compound  space group  system  functional  remark  result  measured
Bi2MoO6  Cmce, no. 64  at a pressure of 4 GPa  DFT-PBEsol  -  unit cell dimension a 5.314 Å; cell length b 16.09 Å; lattice parameter c 5.375 Å; density 8.817 g/cm^3; average distance from each atom to its closest neighbor 2.048 Å; smallest first-neighbour distance of molybdenum 1.867 Å  Bi2MoO6 (γ'', orthorhombic, metastable) at ambient pressure: density 7.85 g/cm³ (X-ray density)
KLaHf2O6  I-42m  -  DFT-r2SCAN  -  directionally averaged hole effective mass (harmonic mean) 1.306 m0  -
ordered Ta0.5Nb0.5MoIr2Si2  Pm, no. 6  -  DFT-PBEsol  -  smallest first-neighbour distance of niobium 2.634 Å; longest center-to-vertex distance in the Nb coordination polyhedron 3.365 Å  -
zinc-blende Sn0.5Ge0.5  -  -  PW91  -  cell volume per atom 30.2 Å3/atom  -
ordered TiSi0.25Ge0.75  Cm, no. 8  -  PBE+rVV10L  -  DOS within ~0.2 eV of EF 0.830 states/eV per atom  -
2H-WSe2  P6_3/mmc, no. 194  -  PET-OMat-S+D3(BJ) (machine-learned potential)  without LO-TO splitting  highest Γ-point phonon frequency 305 cm⁻¹  highest zone-centre phonon 310 cm⁻¹ (resonant Raman scattering)
MgSr2TeO6  Fm-3m, no. 225  fixed MgBa2TeO6 cell  DFT-PBE  doubtful  directionally averaged hole effective mass (harmonic mean) 1.201 m0  -
PtSn2Nb2S10  Cm  +1.5% shear strain between [001] and [010]  PBE+D3(BJ)  -  smallest first-neighbour distance of sulfur 2.310 Å  -